[PET-MAD-S 1.6 (machine-learned potential)] SnGeSi (space group P3m1, #156): volume = 26 Å3/atom
[DFT (PBE)] TiVSi₂ (space group Pmm2, #25), +2.4% biaxial strain in the (010) plane: volume = 14 Å3/atom
[DFT (PBE)] cubic SrTiO₃ (space group Pm3̄m, #221), +2% uniaxial strain along [001]: volume = 12 Å3/atom; vs experiment: unstrained SrTiO3 (Pm-3m): volume 11.85 Å³/atom (diffraction)
[DFT (PBE)] ErCo2Ge (space group Pnma): lattice parameter a = 7.085 Å, unit-cell parameter b = 6.456 Å, lattice constant c = 5.421 Å
[PBE+U] AgCdFeF₆ (space group P321, #150): formation enthalpy = -2.3 eV atom⁻¹
[DFT (PBE)] CuNiF4 (space group Cmmm), -1.5% uniaxial strain along [100] (remark: doubtful): near-Fermi-level density of states (DOS, window half-width ≈ 0.2 eV) = 0.576 states/eV per atom, spin polarisation in the vicinity of the Fermi level = 93.59 %, maximum atom-resolved spin moment = 1.552 μB, elastic strain energy = 1.442 meV atom⁻¹, uniaxial normal stress (compression negative) = -2.388 GPa
[DFT (r2SCAN)] K5MnF9 (space group Pmc21): net magnetization = 0.2 μB per atom
[DFT (LDA)] LiBe₂SiGe (space group P4/nmm, #129), -1.5% biaxial strain in the (001) plane: volume = 13 Å3/atom
[DFT (LDA)] TaNb3P4 (space group C2), -1% uniaxial strain along [100]: elastic strain energy = 1.931 meV atom⁻¹, uniaxial normal stress (compression negative) = -4.009 GPa
[DFT (PBEsol)] Zr4Si3Ge (space group P2/m) (remark: doubtful: it includes the strain energy of another functional's geometry): formation enthalpy = -0.7 eV atom⁻¹
[DFT (PBE)] WMoN2 (space group Pmm2), +3% biaxial strain in the (001) plane: near-Fermi-level density of states (DOS, window half-width ≈ 0.2 eV) = 0.557 states/eV per atom, Fermi velocity averaged over the Fermi surface = 5.052 10⁵ m/s, elastic strain energy = 41.20 meV atom⁻¹, ⟨σ∥⟩ (tension positive) = 20.24 GPa
[DFT (PBE)] Cs₃CuF₅ (space group P4/mbm, #127), +1.5% uniaxial strain along [110]: volume = 24 Å3/atom
[CHGNet 0.3.0+D3(BJ) (machine-learned potential)] HfZrMo₂O₈ (space group P2/m, #10): compression modulus = 239 GPa
[PET-MAD-S 1.6 (machine-learned potential)] ZrNb2N3 (space group Immm), -1% biaxial strain in the (001) plane: elastic strain energy = 2.752 meV atom⁻¹, ⟨σ∥⟩ (tension positive) = -3.975 GPa
[HSE06@PBE] Zr3Cl4F2, sheet, -0.75% uniaxial strain in its plane, at right angles to a shortest lattice vector: CBM depth below vacuum = 2.5 eV
[PET-OMat-S (machine-learned potential)] YSc2B3N6 (space group C2): volume = 13 Å3/atom
[PBE+U] SrLaFe₂O₅ (space group Pmc2₁, #26): lattice parameter a = 3.972 Å, unit-cell parameter b = 7.892 Å, lattice constant c = 8.044 Å
[revPBE+D3(BJ)] ordered AlP₀.₅As₀.₅ (space group P2₁3, #198) (remark: doubtful: it includes the strain energy of another functional's geometry): formation enthalpy = -0.3 eV atom⁻¹
[PET-OMAD-S (machine-learned potential)] SrIn2 (space group P63/mmc), +1% uniaxial strain along [1-100]: volume = 29 Å3/atom
[DFT (r2SCAN)] NbMo₅N₆ (space group C2/m, #12), +3% uniaxial strain along [001]: longest Mo bond length in the first coordination shell = 2.301 Å, mean transverse normal strain = -0.658 %
[PBE+D3(BJ)] TaMo3S8 (space group Pmm2), -2.4% uniaxial strain along [001]: volume = 17 Å3/atom
[DFT (PBE)] PdCr₂RuP₄ (space group P3̄m1, #164): lattice parameter a = 3.345 Å, lattice constant c = 11.33 Å, calculated density = 6.585 g/cc, average distance from each atom to its closest neighbor = 2.360 Å, smallest first-neighbour distance of phosphorus = 2.313 Å, longest P bond length in the first coordination shell = 2.612 Å
[LAK] PtPdSi₂ (space group P2₁/m, #11) (remark: doubtful: it includes the strain energy of another functional's geometry): formation enthalpy = -0.5 eV atom⁻¹
[PET-MAD-S 1.6+D3(BJ) (machine-learned potential)] MgHg₄SSe₄ (space group Imm2, #44) (remark: without LO-TO splitting): highest Γ-point phonon frequency = 343 cm-1